DFT results

Y₅Ru₂O₁₂ in C2/m by r2SCAN -> bulk modulus B_0 172 GPa
SrSn₄(PO₄)₆ in R3̄ by r2SCAN -> bulk modulus B_0 70 GPa
Y₃ZrS₆ in R3̄ by r2SCAN -> bulk modulus B_0 71 GPa
Sc₃Zr₂N₄ in R3̄m by r2SCAN -> bulk modulus B_0 170 GPa
Ba₃Rh(CN)₃ in P6₃/m by r2SCAN -> bulk modulus B_0 52 GPa
Mg2HfO4 in Fd-3m by r2SCAN -> bulk modulus B_0 157 GPa
ordered Mg₀.₆₂₅Hg₀.₃₇₅ in P6₃/mcm by r2SCAN -> bulk modulus B_0 47 GPa
monoclinic Ag₂Te by r2SCAN -> bulk modulus B_0 58 GPa [lab value: bulk modulus 66.48 GPa (monoclinic beta-Ag2Te, powder, 300 K, high-pressure XRD)]
SrYSi4N7 in P63mc by r2SCAN -> bulk modulus B_0 185 GPa
Sc₆IrAg₅ in Immm by r2SCAN -> bulk modulus B_0 98 GPa
Pd₂Pt₃Zn₃ in Immm by r2SCAN -> bulk modulus B_0 190 GPa
Ga4GeSb2Se in I-42m by r2SCAN+rVV10 -> bulk modulus B_0 58 GPa